Calculated properties

Calculations on Er₂OS₂ (space group #14) with DFT-HSE06 (remark: 4f levels left out) yield a calculated E_g of 3.6 eV. With DFT-HSE06, we obtain for NaSnAs (space group P63mc) a calculated E_g of 0.9 eV. Measurements on NaSnAs (P63mc) find a band gap of 0.65 eV (powder, diffuse reflectance).